With GGA-PBE, we obtain for the potassium bismuth tin oxide KBiSn₂O₆ (Amm2) a lattice constant a of 8.255 Å, a lattice constant b of 5.812 Å, a lattice constant c of 5.929 Å, a density of 6.789 g/cm³, a mean distance to the nearest neighbour of 2.155 Å and a shortest distance from K to its first shell of neighbours of 2.906 Å.
With PET-OMat-S (machine-learned potential), we obtain for rutile-type F₂Zn a volume of 12.2 Å³ per atom. As measured, it has a volume of 11.55 Å³/atom (diffraction).
With SevenNet-l3i5 (machine-learned potential), we obtain for FeCoSn2 (P21) a lowest optical phonon at the zone centre (negative if imaginary) of 92.84 cm⁻¹.
With GGA-PBE, we obtain for the Pd-Ag-Co-In compound Pd₃AgCoIn (P3m1) a formation energy of -0.11 eV per atom.
Calculations on GeO₃Zr (Pm3̄m) with GGA-PBEsol yield a density of 5.183 g/cm³, a mean distance to the nearest neighbour of 2.209 Å, a lattice constant a of 4.079 Å and a mean distance from the Zr site to its 6 nearest neighbours of 2.040 Å.
With GGA-PBE, we obtain for YAg2P2 (I4/mmm) a density of states within about 0.2 eV of the Fermi level of 0.378 states/eV per atom.
With HSE, we obtain for cubic AsB a calculated smallest direct gap of 4.099 eV. Measurements on it find a smallest direct gap of 4.12 eV (zinc blende, 300 K, spectroscopic ellipsometry).
With GGA-PBE, we obtain for BGa₂InSb₄ (P3m1) a shear modulus (Hill average) of 25.91 GPa, a Young's modulus (Hill average) of 65.56 GPa, an elastic constant C11 of 77.25 GPa, an elastic constant C12 of 32.12 GPa, an elastic constant C13 of 22.21 GPa and an elastic constant C33 of 114.2 GPa.
Calculations on inverse perovskite Ca₃OPb with MACE-MPA-0 (machine-learned potential) yield a lowest optical phonon at the zone centre (negative if imaginary) of 81.71 cm⁻¹.
Calculations on 1T-HfSe₂ with LDA yield a bulk modulus of 40 GPa.
With PET-OMat-S (machine-learned potential), we obtain for the nickel silicide NiSi (Pmmn) (remark: without LO-TO splitting) a highest zone-center phonon frequency of 412 cm⁻¹. Experiment gives NiSi (Pnma) a highest zone-centre phonon of 398 cm⁻¹ (film, Raman scattering at room temperature).
Calculations on the cadmium zinc oxide CdZnO₂ (P3m1) (on the lattice of MgZnO2) with HSE yield a calculated band gap of 0.81 eV.
With PET-OMat-S (machine-learned potential), we obtain for B1 NSc a bulk modulus of 196 GPa. Experimentally, NSc (Fm-3m) has a bulk modulus of 221 GPa (powder, synchrotron XRD in a diamond anvil cell to 53.9 GPa).
With HSE06@PBE, we obtain for SnSiO4 (Cmmm) (+0.5% biaxial strain in the (010) plane) a calculated band gap of 3.90 eV.
With HSE06@PBE, we obtain for KLaHf2O6 (P4/mmm) a calculated band gap of 5.25 eV.
With GGA-PBE, we obtain for the magnesium cadmium zinc telluride MgCdZnTe₃ (P3m1) a formation energy of -0.58 eV per atom.